First-principles data

compound; space group; system; measured; method; remark; result
AlB2-type CrB₂; -; -; -; vdW-DF3-opt2; in its own antiferromagnetic order; net moment 0.00 μB per atom
YGG (Y₃Ga₅O₁₂); -; -; shear modulus 92 GPa (garnet, single crystal, average from measured elastic constants, Brillouin scattering), Young's modulus 235 GPa (garnet, single crystal, average from measured elastic constants, Brillouin scattering), Poisson's ratio 0.28 (garnet, single crystal, average from measured elastic constants, Brillouin scattering), C11 290 GPa (garnet), C12 117.3 GPa (garnet, single crystal, 300 K); rev-vdW-DF2; -; "isotropic shear modulus 83.0 GPa; isotropic Young's modulus 213 GPa; isotropic Poisson's ratio 0.282; elastic constant C11 266 GPa; elastic constant C12 111 GPa; elastic constant C13 111 GPa"
CsOH; Cmc21; -; -; HSEsol; -; "lattice constant a 4.295 Å; lattice constant b 11.186 Å; lattice constant c 4.395 Å"
chalcopyrite CuGaS2; I-42d; on the r2SCAN structure; electronic permittivity 6.15 (chalcopyrite); r²SCAN with independent particles and r²SCAN's gap; -; electronic permittivity 7.65
Ti₃AlC₂ MAX phase; -; -; highest zone-centre phonon 663 cm⁻¹ (by Raman scattering); optB86b-vdW; without LO-TO splitting; top optical phonon 665 cm⁻¹
chalcopyrite AgAlSe₂; -; -; -; r²SCAN+D4; -; energy of formation -0.72 eV per atom
orthorhombic BiO(IO₃); Pca2₁; -; -; HSE06+D3; -; calculated least direct gap 3.95 eV
tetragonal Ba₂Cu₃O₄Cl₂; I4/mmm; -; -; optB86b-vdW; -; "longitudinal speed of sound 4.22 km/s; transverse speed of sound 2.19 km/s; Debye temperature 253 K"